Calculations on Ba₅SrS₂Se₄ (No. 12) with DFT-r2SCAN (remark: doubtful) yield an electron effective mass of 0.43 m_e.
With WC, we obtain for Sc2S3 (C2/m) (-1.5% uniaxial strain along [010]) an energy relative to the unstrained cell of 1.839 meV/atom and a uniaxial stress, positive in tension of -1.761 GPa.
Calculations on VCrPt4 (Pmmm) (-1.5% uniaxial strain along [010]) with PBEsol+DMFT yield a largest lasting moment of a d shell in the paramagnet of 2.551 μB and a largest instantaneous moment of a d shell of 3.122 μB.
Calculations on 2H-NbSe₂ (No. 194) (+4.5% equibiaxial strain in (0001), other strain components zero) with DFT (LDA) yield a lowest optical phonon at the zone centre (negative if imaginary) of 11.08 cm⁻¹.
Calculations on IrCuIn4 (P4/mmm) with PET-OMAD-S (machine-learned potential) yield an elastic constant C44 of 27.25 GPa, a Poisson's ratio (Hill average) of 0.350, a longitudinal speed of sound in a polycrystal of 3.645 km/s, a transverse speed of sound in a polycrystal of 1.750 km/s and an elastic Debye temperature of 213.1 K.
With PET-OMat-S+D3(BJ) (machine-learned potential), we obtain for K2AuCuS2 (C2/m) a bulk modulus of 21 GPa.
Calculations on rock-salt CaO with r²SCAN+D3(BJ)-ATM yield a mean electronic relative permittivity of 3.528, a long-wavelength refractive index (mean over directions) of 1.878 and a birefringence (extraordinary less ordinary index) of 0.000. Experimentally, it has an electronic permittivity of 3.4 (rock salt) and a refractive index of 1.837 (at 600 nm).
With PET-OMat-S (machine-learned potential), we obtain for C49 HfSi₂ (under biaxial strain of +1.5% in the (010) plane) a lowest optical phonon at the zone centre (negative if imaginary) of 101.0 cm⁻¹.
With DFT-PBEsol, we obtain for KLiI2 (Cmcm) a formation energy of -1.49 eV/atom.
With SCAN, we obtain for rubidium rhodium selenide (RbRhSe₂) (No. 160) (lattice fixed to that of RbRhS₂) a computed smallest direct gap of 1.416 eV.
Calculations on MoSi2-type Au₂Al (under biaxial strain of +2% in the (110) plane) with DFT-PBEsol yield a lowest optical phonon at the zone centre (negative if imaginary) of 70.00 cm⁻¹.
Calculations on cesium zinc hydride (Cs₂ZnH₄) (No. 139) with PET-MAD-S 1.6+D3(BJ) (machine-learned potential) yield a volume of 17.4 Å³/atom.
With DFT-HSE06, we obtain for strontium magnesium cobalt oxide (Sr₃MgCo₂O₆) (No. 5) (remark: not the ground state) an electron effective mass of 0.51 m_e.
Calculations on BiSbTe₅ (No. 8) (under uniaxial strain of -2% in the [010] direction) with DD-r²SCANH yield a computed smallest direct gap of 0.951 eV.
Calculations on SnSi₂Ge₃ (No. 8) (under biaxial strain of -2% in the (001) plane) with DFT-r2SCAN yield a lowest optical phonon at the zone centre (negative if imaginary) of 68.27 cm⁻¹.
With PBEsol+SOC, we obtain for LaMn₂AlGaC (No. 99) a density of states within about 0.4 eV of the Fermi level of 0.748 states/eV per atom, a largest spin moment on one atom of 1.201 μB and a largest orbital moment on one atom, in size of 0.015 μB.